Calculated properties

NaLi2CrO4 (space group I-42m) was studied in r2SCAN, where its lattice constant a equals 4.950 Å, its lattice constant c equals 7.323 Å, its density equals 2.830 g/cm³, its mean distance to the nearest neighbour equals 1.855 Å, its shortest distance from Li to its first shell of neighbours equals 1.971 Å and its longest distance from Li to its first shell of neighbours equals 1.971 Å.
C₃H₃BrN₂S₃ (space group P2₁/m, No. 11) was studied in r²SCAN+rVV10, where its energy of formation equals 0.11 eV per atom.
In3Ga2P4As (space group I-4m2) was studied in MVS, where its calculated band gap equals 1.83 eV.
TiHfGe (space group P-62m, No. 189) (+2% strain applied along the [11-20] axis) was studied in r2SCAN, where its volume equals 17.8 Å³ per atom.
Within r2SCAN, RbCd4Bi3 (space group P4/mmm) is found to have a volume of 33.4 Å³ per atom.
Ga₂Pt₂ScIn (space group P-3m1, No. 164) was studied in HSE06 (remark: doubtful: it includes the strain energy of another functional's geometry), where its energy of formation equals -0.86 eV per atom.
Within r2SCAN, AlGa₂N₂P (space group Imm2, No. 44) is found to have a bulk modulus of 145 GPa.
TaTi5Pt2 (space group P-4m2) was studied in r2SCAN (remark: without LO-TO splitting), where its top optical phonon equals 324 cm⁻¹.
Within HSE06, P₃Cl₁₄Br (space group I4/m, No. 87) (-2% strain applied along the [110] axis) (remark: doubtful) is found to have a hole mass (harmonic mean over directions) of 5.596 m_e.
Within rSCAN, ZrSe₂ (space group R-3m, No. 166) is found to have a calculated smallest direct gap of 1.366 eV. Experiment gives ZrSe2 (P-3m1) a smallest direct gap of 1.61 eV.
Within DD-r²SCANH, C₂H₁₂N₁₂O₄ (space group C2/c, No. 15) (at 4 GPa) is found to have a calculated band gap of 4.56 eV.
In (space group Pa-3, No. 205) was studied in r2SCAN, where its density of states within about 0.2 eV of the Fermi level equals 0.433 states/eV per atom.
Within r2SCAN, Ge₃Sn₄ (space group R3c, No. 161) is found to have a density of states within about 0.4 eV of the Fermi level of 0.407 states/eV per atom and an energy relative to the P-3m1 structure of -2.11 meV/atom.
Sn₂Ir₂SeS (space group Pc, No. 7) ((010) in-plane biaxial strain of -1.2%) was studied in HSE06, where its calculated smallest direct gap equals 1.463 eV, its energy relative to the unstrained cell equals 5.361 meV/atom and its mean in-plane stress, positive in tension equals -3.760 GPa.
SnFe₂Si (space group P4/mmm, No. 123) was studied in MACE-MPA-0 (machine-learned potential) (remark: without LO-TO splitting), where its top optical phonon equals 250 cm⁻¹.
AgTiHf (space group P4/nmm, No. 129) was studied in LAK (remark: doubtful: it includes the strain energy of another functional's geometry), where its energy of formation equals 0.12 eV per atom.
Al₈Ru₂Ni₃Rh₃ (space group P4/mmm, No. 123) ((001) in-plane biaxial strain of +1%) was studied in r2SCAN, where its volume equals 12.9 Å³ per atom.
NbMnSr₂O₆ (space group I4/m, No. 87) was studied in PBEsol, where its density of states within about 0.2 eV of the Fermi level equals 0.147 states/eV per atom, its spin polarisation near the Fermi level equals 50.97 %, its largest spin moment on one atom equals 3.473 μB and its energy relative to the Fm-3m structure equals 15.77 meV/atom.
Mg2CdZnSe4 (space group Cm) was studied in PBEsol, where its energy of formation equals -0.91 eV per atom.
In₂ZnMg (space group R-3m, No. 166) was studied in HSE06, where its calculated band gap equals 0.00 eV.
Sr₂SiCN₄ (space group C2/m, No. 12) ((001) in-plane biaxial strain of -1.6%) was studied in PBEsol, where its static permittivity equals 8.3.
HgCdBeS₃ (space group P3m1, No. 156) was studied in PBEsol, where its volume equals 21.3 Å³ per atom.
Within mBEEF, Zn₂CuMgSe₄ (space group I-42m, No. 121) (+2% strain applied along the [100] axis) (remark: doubtful: the average over energy may be far from the value at the Fermi level itself, and can even change the other way) is found to have a density of states within about 0.2 eV of the Fermi level of 0.670 states/eV per atom.
Within SevenNet-l3i5 (machine-learned potential), Ni₂PtFeSi₅ (space group Imm2, No. 44) is found to have an energy of formation of -0.38 eV per atom.